Calculated properties

TlIn18Sb5S36 (space group Pm)
functional: HSEsol
theoretical energy band gap: 1.93 eV

ZrTe2O8 (space group C2/c)
functional: HSE06
theoretical energy band gap: 4.37 eV

Cd2GaTaN4 (space group I-42m)
functional: HSE06
theoretical energy band gap: 2.10 eV

ZnGeO3 (space group Pnma)
functional: r2SCANh
theoretical energy band gap: 3.86 eV

strontium magnesium germanide Sr10Mg21Ge15 (space group I4/m)
functional: LDA
theoretical energy band gap: 0.00 eV

Pr2AlO3N (space group I4mm)
functional: HSE06
remark: 4f levels left out
theoretical energy band gap: 1.94 eV

NaTl2Cd(PO4)3 (space group C2/c)
functional: HSE06
theoretical energy band gap: 3.33 eV

calcium magnesium antimonide Ca3MgSb3 (space group R3c)
functional: r2SCAN
theoretical energy band gap: 0.00 eV

intermetallic Ni2Cu2Zn3Sn (space group P-4m2)
functional: HSE06
theoretical energy band gap: 0.00 eV

NaSnP (space group R-3m)
functional: HSE06
theoretical energy band gap: 0.32 eV
measured: NaSnP (P63mc): optical gap = 0.95 eV (from a Tauc plot for an indirect gap, at an unstated temperature, by diffuse reflectance)

Cs2GaTaSe4S (space group C2/m)
functional: DD-r2SCANH with spin-orbit coupling
theoretical energy band gap: 3.25 eV

K2PdSi5S12 (space group P4/mbm)
functional: HSE06
theoretical energy band gap: 3.10 eV

ordered In0.5Al0.5S (space group P6_3mc)
functional: evGW0
theoretical energy band gap: 2.67 eV

ZrPtSn (space group F-43m)
functional: HSE06
theoretical energy band gap: 1.31 eV

Hf10CuC8S4 (space group P2/m)
functional: r2SCAN
theoretical energy band gap: 0.00 eV

CaGe2As2 (space group R-3m)
functional: r2SCAN+rVV10
theoretical energy band gap: 0.00 eV

potassium indium sulfide KInS2 (space group I4/mcm)
functional: HSE06+D3
theoretical energy band gap: 3.38 eV

LiAgHgGeSe4 (space group I-4)
functional: r2SCAN+rVV10
theoretical energy band gap: 0.77 eV

KRhP2O7 (space group P2_1/c)
functional: HSE06
theoretical energy band gap: 3.74 eV

Li2PbMgSn2O8 (space group P4_32_12)
functional: HSE06
theoretical energy band gap: 3.48 eV

calcite-type CdCO3
functional: r2SCAN
theoretical energy band gap: 3.45 eV

intermetallic ThNi (space group Cmcm)
functional: r2SCAN
theoretical energy band gap: 0.00 eV

RbReO4 (space group Pbcn)
functional: HSE06
theoretical energy band gap: 5.82 eV

HfGe4O10 (space group C2/m)
functional: HSE06
theoretical energy band gap: 5.67 eV